Calculated properties

## SnReSe4 in P3m1, on the lattice of SnReS4
rev-vdW-DF2 results
nearest-neighbor distance averaged over all atoms: 2.589 Å
mean bond length between the Se site and its 3 nearest neighbours: 2.590 Å

## Cd3ZnSSe3 in Pm, no. 6
PBE results
remark: doubtful
formation energy per atom: -0.65 eV/atom

## GaS, sheet
PBE results
nearest-neighbor distance averaged over all atoms: 2.358 Å
thickness t measured between outermost atomic centres: 4.646 Å
a-axis length: 3.626 Å
mean bond length between the S site and its 3 nearest neighbours: 2.358 Å

## BaCaTi2O6 in P4/mmm, no. 123, uniaxial strain ε = +2% along [001]
PW91 results
computed bandgap energy: 1.76 eV

## cadmium chromium sulfide thiospinel
PBE results
mean atomic volume: 19.6 A^3/atom
experiment: volume 19.05 Å³/atom (diffraction)

## AuHg3 in Pm-3m, no. 221
PBEsol results
mean atomic volume: 20.7 A^3/atom

## CdZn2S3 in P3m1, no. 156
PBEsol results
mean atomic volume: 21.3 A^3/atom

## Hf3Nb2Mo3N8 in Pm, no. 6
PET-OMat-S (machine-learned potential) results
remark: without LO-TO splitting
highest-frequency Γ mode without LO–TO splitting: 573 1/cm

## ordered SnSe0.5S1.5, two-dimensional crystal
PBE results
valence band maximum below the vacuum level: 6.52 eV

## SrPbZr2O6 in I-42m, no. 121, -1.5% isotropic strain within the (001) plane
PBEsol results
E(ε) − E(0): 5.497 meV/atom
avg. in-plane stress (+ = tension): -4.310 GPa

## Zn2BiBr in P3m1
PBE+D3(BJ) results
remark: without LO-TO splitting
highest-frequency Γ mode without LO–TO splitting: 194 1/cm

## ordered NaCl0.8Br0.2 in I4/mmm, no. 139
PET-OMat-S (machine-learned potential) results
single-crystal elastic constant C44: 11.89 GPa